{"formula": "MnAl2Si", "sg": "P42/mnm", "xc": "hybrid DFT (HSE06)", "calculated bandgap energy [eV]": 1.04}
{"formula": "Mg3TcRuIn5", "sg": "R3m", "case": "NSP calculation", "xc": "DFT (r2SCAN)", "calculated bandgap energy [eV]": 0.47}
{"formula": "Sr3SnOSe4", "sg": "Pna21", "xc": "DFT (r2SCAN)", "calculated bandgap energy [eV]": 1.70}
{"formula": "AgSbO3 (silver metaantimonate)", "sg": "F-43m", "expt.": "AgSbO3 (phase not stated): band gap = 2.3 eV", "xc": "r²SCANh", "calculated bandgap energy [eV]": 1.78}
{"formula": "BaSnNbN3", "sg": "Pna21", "xc": "DFT (r2SCAN)", "calculated bandgap energy [eV]": 1.23}
{"formula": "Cs2KNiF6", "sg": "I4/mmm", "xc": "r²SCAN+U", "calculated bandgap energy [eV]": 1.21}
{"formula": "B3NO6", "sg": "P1", "xc": "hybrid DFT (HSE06)", "calculated bandgap energy [eV]": 2.94}
{"formula": "Ga2N", "sg": "P2221", "xc": "DFT (r2SCAN)", "calculated bandgap energy [eV]": 0.00}
{"formula": "CoBrCl", "sg": "I212121", "xc": "r²SCAN+U", "calculated bandgap energy [eV]": 3.20}
{"formula": "Pt2HfAl", "sg": "Fm-3m", "xc": "DFT (r2SCAN)", "calculated bandgap energy [eV]": 0.00}
{"formula": "Th3BiSb3", "sg": "R3c", "xc": "hybrid DFT (HSE06)", "calculated bandgap energy [eV]": 0.22}
{"formula": "Ac2Ni2HfSb2F4", "sg": "P-3m1", "xc": "hybrid DFT (HSE06)", "calculated bandgap energy [eV]": 0.00}
{"formula": "ordered K0.5Li0.5O", "sg": "Cmc21", "xc": "DFT (r2SCAN)", "calculated bandgap energy [eV]": 2.54}
{"formula": "MnBr2 (manganese dibromide)", "sg": "R3m", "expt.": "MnBr2 (P-3m1): band gap = 5.1 eV (film, 2 layers, 1.7 K, scanning tunnelling spectroscopy)", "xc": "r²SCAN+U+rVV10", "calculated bandgap energy [eV]": 3.06}
{"formula": "FePtInO5", "sg": "P-1", "xc": "r²SCAN+U", "calculated bandgap energy [eV]": 1.64}
{"formula": "Ti5W3In2", "sg": "P4/nmm", "xc": "DFT (r2SCAN)", "calculated bandgap energy [eV]": 0.00}